At the HSE06@PBE level, zinc-site magnesium in Zn2GaAl3O8 (space group R-3m) (1 out of 4) shows a calculated largest gap near E_F of 5.367 eV and a calculated ε(lowest unoccupied) − ε(highest occupied) of 5.367 eV.

At the DFT (LDA) level, 3C-GaP shows a calculated largest gap near E_F of 1.499 eV and a calculated ε(lowest unoccupied) − ε(highest occupied) of 1.499 eV. Experimentally, it has a band gap of 2.24 eV (p-type).

According to HSE06@PBE, byströmite (MgSb2O6) has a calculated largest gap near E_F of 3.200 eV and a calculated ε(lowest unoccupied) − ε(highest occupied) of 3.200 eV. When it is measured, the band gap is 4.05 eV (powder, UV-vis diffuse reflectance).

At the DFT-PBEsol level, a neutral Cu interstitial in YSc2In2N5 (space group R-3m) (30-atom cell) shows a calculated largest gap near E_F of 1.333 eV and a calculated ε(lowest unoccupied) − ε(highest occupied) of 0.000 eV.

At the SCAN level, neutral antisite sulfur on the selenium sublattice (site 4 of 5) in W4MoS5Se5 (space group Cm) (30-atom supercell) shows a calculated largest gap near E_F of 1.007 eV and a calculated ε(lowest unoccupied) − ε(highest occupied) of 1.007 eV.

At the DFT-PBE level, pyrochlore La2Hf2O7 (space group Fd-3m) shows a calculated largest gap near E_F of 4.358 eV and a calculated ε(lowest unoccupied) − ε(highest occupied) of 4.358 eV. Measurements on La2Hf2O7 (Fd-3m) find a band gap of 5.6 eV (film, photoconductivity).

According to DFT-PBE, a neutral Fe vacancy in RuFeS4 (space group P2/m) (under +1.5% of biaxial strain in the (010) plane (on the ordered crystal's own axes), 24-atom cell) has a calculated largest gap near E_F of 0.273 eV and a calculated ε(lowest unoccupied) − ε(highest occupied) of 0.000 eV.

According to SCAN, wurtzite ZnSe (ε_biaxial = +2%, strain plane (0001)) has a calculated largest gap near E_F of 1.771 eV and a calculated ε(lowest unoccupied) − ε(highest occupied) of 1.771 eV. In experiments on unstrained ZnSe (wurtzite, P63mc), the band gap is 2.83 eV.